HfZr3Au6In6 (Fmm2), neutral Zr interstitial, 32-atom cell, from the pure elements by PET-OMAD-S (machine-learned potential) => defect formation enthalpy ΔHf 0.97 eV
ThCr2Si2-type BaPd2As2(100) slab (I4/mmm), 6.8 Å thick by r2SCAN (remark: doubtful: it includes the strain energy of another functional's geometry) => surface energy 0.80 J m⁻²
ordered Ga0.5Al0.5N(11-20) slab (P3m1), 9.5 Å thick by PBE => conduction band minimum below the vacuum level 3.58 eV
RuNi (P4/mmm), (101) surface, 10.6 Å film by PBEsol => WF 5.22 eV
AuCu3Sn4 (C2/m), Cd replacing Au, site fraction 1/4 by PBE => unit-cell edge length a 12.81 Å, b lattice parameter 4.294 Å, unit cell dimension c 7.381 Å, mean dopant–neighbour distance over the 8 closest atoms 2.878 Å, per-atom volume change ΔV/V0 1.205 %
ordered Hf0.75Ti0.25N (R-3m), C replacing N (next to 6 Hf), site fraction 1/16 by PET-OMAD-S (machine-learned potential) => energy of substitution 1.46 eV
Cu6AsPS8 (Pm) by PET-OMat-S (machine-learned potential) => shear modulus (VRH average) 32.94 GPa, E_VRH 85.93 GPa, highest Γ-point phonon frequency of the simulation cell 440.9 cm-1, alloy formation enthalpy from the Pmn21 parent compounds Cu3PS4 and Cu3AsS4 3.069 meV per atom
Al2NP(11-20) slab (P3m1), 7.0 Å thick by HSE06 => conduction band minimum below the vacuum level 3.41 eV
Hf2ZrSi3O12 (P1) by revPBE (remark: doubtful: it includes the strain energy of another functional's geometry) => heat of formation -2.83 eV per atom
YSc3InN5 (Cm), neutral missing Sc atom (site 2 of 3), pure-element reservoirs, 30-atom supercell by PBE (remark: doubtful: it includes the strain energy of another functional's geometry) => defect formation enthalpy ΔHf 9.07 eV
InGaAl2O6 (R3), neutral missing In atom, pure-element reservoirs, 40-atom supercell by PBE+D3(BJ) (remark: doubtful: it includes the strain energy of another functional's geometry) => defect formation enthalpy ΔHf 7.48 eV
ordered Ga0.2Al0.8P (Cm), neutral Cu interstitial defect, cell size N_atoms = 30 by r2SCAN (remark: doubtful) => net μ_spin per cell 0.269 μ_B, maximum local spin moment 0.028 μ_B
VTaSe4 (Cmmm) by PBE => unit-cell edge length a 8.665 Å, b lattice parameter 8.858 Å, unit cell dimension c 3.572 Å, crystal density 6.636 g/cc, nearest-neighbor distance averaged over all atoms 2.515 Å, shortest interatomic distance 2.477 Å
TiSi2 (Immm), (010) surface, 8.5 Å film by RPBE => electronic density of states at the Fermi level N(EF) 0.344 states/eV per atom
rutile vanadium dioxide (P4_2/mnm), neutral missing O atom, cell size N_atoms = 24 by AM05 => DOS within ~0.4 eV of EF 0.576 states/eV per atom, spin polarisation of the electronic states near the Fermi level 46.14 %, maximum local spin moment 1.281 μ_B
β-molybdenum disilicide (P6_222), neutral Li interstitial defect, supercell of 27 atoms, under silicon-rich conditions by r2SCAN => defect formation enthalpy ΔHf 4.86 eV
VMoGe4 (P2_1/m) by PET-MAD-S 1.6 (machine-learned potential) => shear modulus (VRH average) 110.7 GPa, E_VRH 266.7 GPa
Pd2Ni3(001) slab (Immm), 20.3 Å thick by PBE => WF 4.63 eV
ilmenite magnesium metastannate by LDA => average volume per atom 11.1 Å^3/atom
MnFe2Co2Ni7 (P2/m) by MACE-MPA-0 (machine-learned potential) => average volume per atom 11.3 Å^3/atom
In2GaSb3 (P3m1) by AM05 (remark: doubtful: it includes the strain energy of another functional's geometry) => heat of formation -0.08 eV per atom
GaSn (I-4m2), Zn substituting for Sn, 1 in 16 by PBE => energy of substitution 0.37 eV
alpha-mercurous molybdate, ultrathin sheet, 2-layer by LDA => me* 0.50 m_e
sinoite (disilicon dinitride oxide), (010)-oriented surface, 11.0 Å thick by PBEsol+D3(BJ) => conduction band minimum below the vacuum level 3.48 eV
Al6N5P (P3m1) by revPBE => DOS within ~0.4 eV of EF 0.077 states/eV per atom
ordered InP0.25As0.75 (P3m1), neutral antisite As on the P sublattice, pure-element reservoirs, 32-atom supercell by MACE-MPA-0 (machine-learned potential) => defect formation enthalpy ΔHf -0.10 eV
hafnium triselenide, ultrathin sheet by PBE => highest Γ-point phonon frequency of the simulation cell 277.6 cm-1
Pb2SnTiO6 (I4/m), (100) surface, 5.7 Å film by PBE => surface energy 0.33 J m⁻²
orthorhombic NaO4Cl by PBEsol => heat of formation -0.68 eV per atom [observed: formation enthalpy = -383.3 kJ/mol (298.15 K, evaluated thermochemical table)]
body-centered cubic tantalum(001) slab, 10.0 Å thick by r2SCAN (remark: doubtful: it includes the strain energy of another functional's geometry) => surface energy 2.64 J m⁻² [observed: Ta (Im-3m): mean surface energy = 2.5 J/m² (solid-vapor, at the melting point)]
ordered Mg0.5Zn0.5Se (R3m), P replacing Se (next to 3 Mg and 1 Zn), 25% P substitution by PBE => calculated widest DOS gap near the Fermi level EF 1.130 eV, calculated HOMO-LUMO gap 0.000 eV
YSc2In2N5(010) slab (Immm), 7.0 Å thick by PBEsol => ionisation energy 3.91 eV